Simulation summary

Within r2SCAN+rVV10, β-bismuth(I) iodide is found to have an electron effective mass m* of 0.22 m_0. Experiment gives BiI (C2/m) an electron mass of 0.15 m_e (2.6e+18 carriers per cm³, in the basal plane, Shubnikov-de Haas cyclotron mass).